Simulation summary

- AsIrZn in No. 12: r²SCAN, intrinsic part, bands filled at 300 K spin Hall conductivity in r2SCAN 305 ħ/e S/cm, spin Hall conductivity in r2SCAN with the spin along its own flow 339 ħ/e S/cm
- MgGeP2 (magnesium germanium phosphide) in No. 115: r2SCAN formation energy -0.33 eV per atom
- Ba2CuO6W in No. 139: r²SCAN+U with independent particles and r²SCAN+U's gap, at long wavelengths long-wave birefringence by independent particles 0.168, long-wave refractive index by independent particles 2.32
- IrNiSi in No. 216: r2SCAN rise of the highest Raman-active line for 1% of linear compression 21.8 cm⁻¹
- BiSbTe4 (01-13) surface in No. 156: r2SCAN (remark: may be polar) surface energy 0.33 J/m²
- SSe2 in No. 5, temperature: 300: Boltzmann equation in r²SCAN+rVV10 mean lattice thermal conductivity at 300 K by the Boltzmann equation in r2SCAN 1.83 W/(m K), lattice thermal conductivity in its worst direction at 300 K by the Boltzmann equation in r2SCAN 0.68 W/(m K), ratio of the best direction's lattice thermal conductivity to the worst's at 300 K by the Boltzmann equation in r2SCAN 5.72, mean width of the phonons, as a share of their frequency, at 300 K by the Boltzmann equation in r2SCAN 2.92 %, share of the lattice thermal conductivity that is tunnelling between modes at 300 K by the Boltzmann equation in r2SCAN 2.62 %
- Au4Ga2Na (100) surface in No. 14: r²SCAN+rVV10 surface energy 0.93 J/m²
- CaMgSi in Pnma: r²SCAN with the gap of HSE06, with independent particles film's extinction coefficient k at 365 nm 3.19, film's refractive index n at 365 nm 2.64
- Ca6Li2O11Sc4 in No. 164: r2SCAN width of the clear window above the lowest plasmon 0.00 eV, width of the hyperbolic range of photon energy 0.09 eV, chroma C* 34, lightness L* 34, redness a* 29, yellowness b* 17
- Be3F8LiNO in No. 146: r²SCAN+D3 shear modulus 7 GPa, Young's modulus 17 GPa
- ScRh2Ga9 in I4/m: r2SCAN density 7.03 g/cm³, energy above competing phases 112 meV/atom, cohesive energy 3.76 eV/atom, states at Fermi level 0.43 per eV per atom
- Na5SrNbP4 in Cmc21, temperature: 900, bands: hse06, carriers: holes, doping: 19: r²SCAN's bands fitted to HSE06's (with spin-orbit coupling) band gap of the bands used, in HSE06 with spin-orbit coupling 2.13 eV
- MoO3 (molybdenum trioxide) in No. 4: r2SCAN volume 13.4 Å³ per atom; vs measured: MoO3 (Pnma): volume = 12.69 Å³/atom (diffraction)
- PdBi2 in I4/mmm: r2SCAN density 11.50 g/cm³, energy above competing phases 63 meV/atom, cohesive energy 3.04 eV/atom, states at Fermi level 0.43 per eV per atom; vs measured: density = 11.87 g/cm³ (β, X-ray density)
- As2Be2LiNa in No. 129: r2SCAN bulk modulus 52 GPa
- Cu2SiTe3 in Pnma, temperature: 300: PBEsol lattice thermal conductivity along c at 300 K by the Boltzmann equation in PBEsol 2.06 W/(m K)
- HfS3SeSn2 in No. 62: r²SCAN+rVV10 volume 24.4 Å³ per atom
- InNi2O4 (210) surface in No. 227: r2SCAN surface energy 1.38 J/m²
- MgN3Nb2 in No. 194: Meep, on r²SCAN wire-grid extinction ratio at 248 nm 44.6 dB, wire-grid transmittance at 248 nm 40 %
- CoGeMnNaO6 in No. 149: r2SCAN (remark: the magnetic order is undecided) largest atomic moment 2.59 μB, magnetisation 0.00 T, lead of parallel spins over the best other order -5 meV per magnetic atom
- O7Sn4 (100) surface in No. 84: r2SCAN ionization energy 6.11 eV
- In11N12Y in No. 8, temperature: 300, grain: 20: r²SCAN+rVV10 lattice thermal conductivity in its best direction at 300 K by the Boltzmann equation in r2SCAN 63.32 W/(m K), mean lattice thermal conductivity with one isotope of each element at 300 K by the Boltzmann equation in r2SCAN 59.80 W/(m K), share of the heat-carrying phonons' scattering that is by four-phonon collisions at 300 K by the Boltzmann equation in r2SCAN 7.8 %, free path beyond which half of the heat is carried at 300 K by the Boltzmann equation in r2SCAN 172.1 nm, lattice thermal conductivity along a at 300 K by the Boltzmann equation in r2SCAN 59.24 W/(m K), lattice thermal conductivity along b at 300 K by the Boltzmann equation in r2SCAN 55.92 W/(m K)
- Ge3La4 in No. 220: HSE06 formation energy -0.96 eV per atom
- Ag3Se3Y in No. 148, carriers: electrons: full matrix elements in PBEsol, on HSE06's bands electron mobility from full matrix elements 380 cm²/(V s)
- Mo2O6W in No. 102: r²SCAN+U bulk modulus 238 GPa
- As6Pt4Sr in No. 148: HSE06 theoretical least direct gap 1.24 eV, density 10.14 g/cm³, energy above competing phases 13 meV/atom
- FNb3O7 in No. 59: HSE06 theoretical least direct gap 4.81 eV, density 5.08 g/cm³, energy above competing phases 15 meV/atom; vs measured: FNb3O7 (orthorhombic, Cmmm): density = 4.37 g/cm³ (calculated from X-ray cell)
- beta-RuP4 in P-1: r2SCAN shear modulus 116 GPa, Young's modulus 280 GPa
- LiN3Si2 in No. 36: r2SCAN formation energy -1.32 eV per atom
- Nb5Cu2Si in I4/mcm: r2SCAN volume 15.9 Å³ per atom
- Bi2SeS2 in R-3m, temperature: 900, carriers: holes, doping: 19: r2SCAN ratio of the best axis's peak power factor with holes at 900 K by AMSET to the worst axis's at that doping 1.1, peak figure of merit with holes at 900 K for an assumed lattice 0.92, holes' deformation potential 3.6 eV, electronic permittivity, as AMSET was given it 12.9
- GeSnTe2Zr2 in No. 129: r2SCAN magnetic moment 0.00 μB per atom